Calculated properties

DFT-HSE06 run on orthorhombic Sc4SiSe2S (space group Fmmm) finished: calculated Eg = 0.00 eV
DFT-r2SCAN run on monoclinic sodium bismuth tungstate (NaBiW2O8) (space group C2/m) finished: calculated Eg = 3.20 eV; vs measured: NaBiW2O8 (alloy, I41/a): band gap 3.47 eV (optical absorption)
MS1 run on trigonal NbW2S8 (space group P-3m1) finished: calculated Eg = 0.00 eV
DFT-r2SCAN run on monoclinic Sc2ZrNiCu2Ga3 (space group Cm) finished: calculated Eg = 0.00 eV
SCAN+rVV10 run on trigonal NbSn2S2Se4 (space group P3m1), (0001)-plane biaxial strain: +2.4% finished: calculated Eg = 0.00 eV
HSE12s run on trigonal PbMnWO6 (space group P312), FM configuration finished: calculated Eg = 1.81 eV
DFT-r2SCAN run on monoclinic Ir3CuAl4 (space group P2/m), using the Co3CuAl4 cell parameters finished: calculated Eg = 0.00 eV
DFT-PBEsol run on BaSrZn2 (space group R3m) finished: calculated Eg = 0.00 eV
LAK run on cubic BaSrMnSbO6 (space group F-43m) finished: calculated Eg = 0.00 eV
r2SCAN+rVV10 run on tetragonal BaAl2SnO6 (space group P4/mmm), using the BaTi2SnO6 cell parameters finished: calculated Eg = 0.00 eV
HSE06+D3(BJ) run on trigonal Ti3STe5 (space group P3m1), (0001)-plane biaxial strain: +3% finished: calculated Eg = 0.00 eV
SCAN+rVV10 run on cubic lithium hexafluoroantimonate (LiSbF6) (space group Fm-3m) finished: calculated Eg = 5.92 eV
DD-RSH-CAM run on orthorhombic ScAl2N3 (space group Amm2) finished: calculated Eg = 3.83 eV
DFT-HSE06 run on tetragonal LuAsSb (space group P4/nmm) finished: calculated Eg = 0.00 eV
HISS run on monoclinic NaCrHfTe4 (space group Cm) finished: calculated Eg = 0.61 eV
vdW-DF2 run on SbGa2NAs2 (space group Imm2) finished: calculated Eg = 0.00 eV
HISS run on 4H-zinc sulfide, initial symmetry P63mc finished: calculated Eg = 3.96 eV; vs measured: band gap 3.85 eV (4H)
TASK run on HfTiNbSn (space group P4mm), -0.8% biaxial strain in the (001) plane finished: calculated Eg = 0.00 eV
DSH run on Ga2SeS (space group Cm), -2% uniaxial strain along [100] (remark: doubtful: the step to a band edge, which was taken from another method's bands, may not hold here) finished: calculated Eg = 2.24 eV
B1WC run on monoclinic AgAuGeO2 (space group C2/c) finished: calculated Eg = 1.71 eV
DFT-HSE06 run on rhombohedral CaReF6 (space group R-3), -0.8% strain applied along the [0001] axis (remark: doubtful: the cell may not be fully relaxed) finished: calculated Eg = 4.05 eV
DFT-HSE06 run on monoclinic YWN3 (space group C2/c), P = 2.5 GPa finished: calculated Eg = 3.49 eV
HISS run on BaNiSn2 (space group Cmcm) finished: calculated Eg = 0.00 eV
DFT-r2SCAN run on tetragonal SrCaMgAl7 (space group P-4m2) finished: calculated Eg = 0.00 eV